We ran DFT-r2SCAN on half-Heusler TiCoSb (external pressure of 4 GPa) and found that its volume is 16 Å³/atom. In experiments on AuI (P42/ncm), the volume is 32.48 Å³/atom (diffraction). When AuI [P42/ncm, No. 138] is calculated with PBE+D3(BJ), the volume is 31 Å³/atom. When HfTeF2 [P4/mmm, No. 123] (+1% (001) biaxial strain) is calculated with TPSS, the volume is 24 Å³/atom. When ScInAlN3 [P3m1, No. 156] is calculated with DFT-PBEsol, the volume is 11 Å³/atom. When AuAlF4 [Cmmm, No. 65] is calculated with DFT-PBEsol, the volume is 14 Å³/atom. When Pb2ZrRuO6 [Fm-3m, No. 225] is calculated with MACE-MPA-0 (machine-learned potential), the volume is 14 Å³/atom. We ran DFT-r2SCAN on In5PAs4 [I-4m2, No. 119] (-1.5% axial strain in the [110] direction) and found that its volume is 28 Å³/atom. When rhombohedral BiAlO3 [R3c, No. 161] is calculated with DFT-PBE, the volume is 12 Å³/atom. We ran PET-OMat-S (machine-learned potential) on SiGe3O8 [Immm, No. 71] (external pressure of 4.5 GPa) and found that its volume is 9 Å³/atom. We ran DFT-PBE on TiNbV2N4 [P3m1, No. 156] (-3% (0001) biaxial strain) and found that its volume is 11 Å³/atom. When GaAl3As4 [Amm2, No. 38] (-1.2% (100) biaxial strain) is calculated with DFT-PBEsol, the volume is 22 Å³/atom. We ran PET-OMat-S (machine-learned potential) on Ni2CoPd [P4/mmm, No. 123] and found that its volume is 12 Å³/atom.